Computed values

In$_3$GaAl$_2$Sb$_6$ (P-4m2) (+2% biaxial strain in the (001) plane) was studied in MACE-MPA-0 (machine-learned potential), where its volume per atom equals 33 Å^3/atom.

TaW (Cmmm) (+3% uniaxial strain along [100], other dimensions held) was studied in EAM (force field), where its strain-induced change in total energy equals 15.71 meV/atom and its axial stress under uniaxial loading (tensile positive) equals 9.636 GPa.

lanthanum copper oxysulfide (P4/nmm) (+1.5% biaxial strain in the (110) plane) was studied in DFT (r2SCAN), where its hole effective mass (harmonic mean over directions) equals 0.953 m_0.

AuCu3-type YIn$_3$ was studied in DFT (LDA) (remark: doubtful), where its mean Fermi speed equals 6.406 10⁵ m/s.

W$_3$Re (Immm) (+0.8% uniaxial strain along [010]) was studied in DFT (r2SCAN), where its maximum first-shell W–neighbour separation r$_{max}$ equals 2.743 Å and its average Poisson strain equals -0.226 %.

BaSrHfTiO$_6$ (F-43m) was studied in MACE-MPA-0 (machine-learned potential), where its longitudinal wave velocity of the polycrystalline aggregate equals 6.649 km/s, its transverse wave speed c$_T$ in a polycrystalline solid equals 3.818 km/s and its Debye temperature from elastic constants equals 529.1 K.

Experimentally, GeO2 (rutile, P42/mnm) at ambient pressure has a band gap of 4.68 eV. β-quartz germanium dioxide (at 6 GPa) was studied in DFT (LDA), where its calculated E$_g$ equals 3.3 eV.

Within DFT-PBE, Ca3CdF8 (Cmmm) is found to have an E$_{form}$ of -3.5 eV/atom.

Within DFT-PBE, SiGe$_7$ (Pmm2) (-0.5% biaxial strain in the (001) plane) is found to have a volume per atom of 23 Å^3/atom.

ZrWS$_2$ (Pmm2) was studied in WC (remark: doubtful: it includes the strain energy of another functional's geometry), where its E$_{form}$ equals -0.9 eV/atom.

In experiments on unstrained Mn2P2O7 (C2/m), the volume is 11.45 Å³/atom (diffraction). manganese pyrophosphate (P2$_1$/c) (+0.8% biaxial strain in the (001) plane) was studied in MACE-MPA-0 (machine-learned potential) (remark: not the ground state), where its volume per atom equals 12 Å^3/atom.

Within DFT-PBE, InAlAsSb (R3m) (-3.6% biaxial strain in the (0001) plane) is found to have a strain-induced change in total energy of 27.09 meV/atom and a mean in-plane stress σ$_∥$ (positive = tensile) of -4.286 GPa.